PBEsol run on indium antimonide (InSb) finished: energy difference ΔE with respect to the C2/m phase = -144.0 meV/atom
r2SCAN run on Fe₇Co₂ in P-3m1, +0.5% isotropic strain within the (0001) plane finished: magnetic moment per atom = 2.4 μB per atom
non-SCC DFTB (tight binding) run on silica (SiO₂) in P2₁2₁2₁, -1% isotropic strain within the (010) plane finished: strain-induced change in total energy = 0.365 meV/atom, average of the two in-plane principal stresses (tension taken as positive) = -0.438 GPa
r²SCAN+rVV10 run on MgIn₂P₂ in P6₃/mmc finished: formation energy from the elements = -0.4 eV per atom
PET-OMat-S (machine-learned potential) run on Ti₂NbMn₃ in P4/mmm, [001] axis strained uniaxially by -1.5% finished: strain-induced change in total energy = 2.588 meV/atom, σ (uniaxial, tension positive) = -4.031 GPa
r2SCAN run on Nb₁₀V in C2/m finished: mean atomic volume = 18 Å^3/atom
PET-MAD-S 1.6 (machine-learned potential) run on TaAl₂ in P6₄22 finished: formation energy from the elements = -0.1 eV per atom
PBEsol run on Fe₂MnPd in Fm-3m finished: magnetic moment per atom = 2.0 μB per atom
PET-OMat-S (machine-learned potential) run on Mg₃NbIr₄ in I4/mmm finished: G_Hill = 83.88 GPa, Young's modulus E in the Hill approximation = 215.4 GPa, highest zone-center phonon frequency of the computed cell = 357.0 cm⁻¹, energy relative to the ordered P4/mmm structure = 22.80 meV/atom, Hill-averaged Poisson ratio = 0.284, polycrystalline longitudinal sound velocity = 4.707 km/s
rigid-ion Morse (force field) run on Mg2GeO4 in I-42d (remark: without LO-TO splitting) finished: top zone-centre optical mode = 873 cm⁻¹; vs measured: Mg2GeO4 (Fd-3m): highest zone-centre phonon = 777 cm⁻¹ (powder, Raman)
rVV10 run on C₄H₁₀ in P2₁/c, -3.6% isotropic strain within the (001) plane (remark: doubtful: two programs disagree under rVV10) finished: conduction-band effective mass = 2.37 m_0
PBEsol run on Mg₂WN₃ in C2/c finished: mean atomic volume = 12 Å^3/atom